Simulation summary

triclinic BaCu<sub>2</sub>P<sub>2</sub>S<sub>6</sub> [P-1]
functional: r2SCAN meta-GGA
bulk modulus: 38 GPa

LaSc2Ga3 [P4/mmm]
functional: r2SCAN meta-GGA
bulk modulus: 73 GPa

orthorhombic Hf<sub>3</sub>RhC [Cmcm]
functional: r2SCAN meta-GGA
bulk modulus: 174 GPa

hexagonal YAu<sub>2</sub>Zn<sub>3</sub> [P6/mmm]
functional: r2SCAN meta-GGA
bulk modulus: 113 GPa

rhombohedral MgHgSeS [R3m]
functional: r²SCAN+rVV10
bulk modulus: 55 GPa

tetragonal In<sub>3</sub>SbTe<sub>2</sub> [I4/mmm]
functional: r²SCAN+rVV10
bulk modulus: 54 GPa

orthorhombic Ba<sub>2</sub>TbInSe<sub>5</sub> [Cmc2<sub>1</sub>]
functional: r²SCAN+rVV10
bulk modulus: 41 GPa

TiVRhAl [F-43m]
functional: r2SCAN meta-GGA
bulk modulus: 173 GPa

hexagonal Mg<sub>3</sub>Ni<sub>2</sub>Ir<sub>3</sub>B [P-62m]
functional: r2SCAN meta-GGA
bulk modulus: 177 GPa

hexagonal Ca<sub>2</sub>LaZn<sub>6</sub> [P6/mmm]
functional: r2SCAN meta-GGA
bulk modulus: 49 GPa

orthorhombic Li<sub>4</sub>TaN<sub>3</sub> [Ibca]
functional: r2SCAN meta-GGA
bulk modulus: 90 GPa

monoclinic Ta<sub>12</sub>O<sub>29</sub> [C2/m]
functional: r2SCAN meta-GGA
bulk modulus: 196 GPa

triclinic Ag<sub>2</sub>NiGeS<sub>4</sub> [P1]
functional: r2SCAN meta-GGA
bulk modulus: 65 GPa

triclinic Bi<sub>7</sub>Ta<sub>3</sub>O<sub>18</sub> [P1]
functional: r2SCAN meta-GGA
bulk modulus: 83 GPa

cubic TiPdCuZn [F-43m]
functional: r2SCAN meta-GGA
bulk modulus: 156 GPa

monoclinic Hg<sub>2</sub>P<sub>2</sub>Se<sub>6</sub> [C2/c]
functional: r²SCAN+rVV10
bulk modulus: 26 GPa
measured: bulk modulus = 29.7 GPa (synchrotron powder XRD in a diamond anvil cell at room temperature)

hexagonal Ba<sub>2</sub>Pd<sub>7</sub>Al<sub>12</sub> [P-6]
functional: r2SCAN meta-GGA
bulk modulus: 99 GPa

tetragonal Ca<sub>2</sub>AgAl<sub>7</sub> [P-4m2]
functional: r2SCAN meta-GGA
bulk modulus: 64 GPa

tetragonal LaIrIn<sub>4</sub>Ga [P4/mmm]
functional: r2SCAN meta-GGA
bulk modulus: 77 GPa

orthorhombic SrNiAl<sub>3</sub> [Pnma]
functional: r2SCAN meta-GGA
bulk modulus: 71 GPa

tetragonal Ta<sub>5</sub>Mn<sub>4</sub>Ni [P4/mmm]
functional: r2SCAN meta-GGA
bulk modulus: 246 GPa

hexagonal Mg<sub>2</sub>RhIn [P6<sub>3</sub>/mmc]
functional: r2SCAN meta-GGA
bulk modulus: 84 GPa

monoclinic CeMoO<sub>4</sub>Br [Pc]
functional: r²SCAN+U
bulk modulus: 72 GPa

tetragonal ScRh<sub>2</sub>PtB [P4/mmm]
functional: r2SCAN meta-GGA
bulk modulus: 214 GPa

monoclinic ordered Sr<sub>0.3</sub>Ca<sub>0.7</sub> [C2/m]
functional: r2SCAN meta-GGA
bulk modulus: 16 GPa

CaLaY2Se4 [P2/m]
functional: r²SCAN+rVV10
bulk modulus: 75 GPa

tetragonal MgCoIn<sub>5</sub> [P4/mmm]
functional: r2SCAN meta-GGA
bulk modulus: 56 GPa

orthorhombic Sr<sub>2</sub>ScInS<sub>5</sub> [Cmc2<sub>1</sub>]
functional: r2SCAN meta-GGA
bulk modulus: 46 GPa

tetragonal Y<sub>2</sub>Zr<sub>2</sub>O<sub>5</sub>Se<sub>2</sub> [I4/mmm]
functional: r2SCAN meta-GGA
bulk modulus: 122 GPa

monoclinic C<sub>6</sub>H<sub>4</sub>Cl<sub>2</sub>CuN<sub>2</sub>S [P2<sub>1</sub>/m]
functional: r²SCAN+rVV10
bulk modulus: 21 GPa

ZrCuGe [Pnma]
functional: r2SCAN meta-GGA
bulk modulus: 146 GPa

BaRh2Cu [R-3m]
functional: r2SCAN meta-GGA
bulk modulus: 82 GPa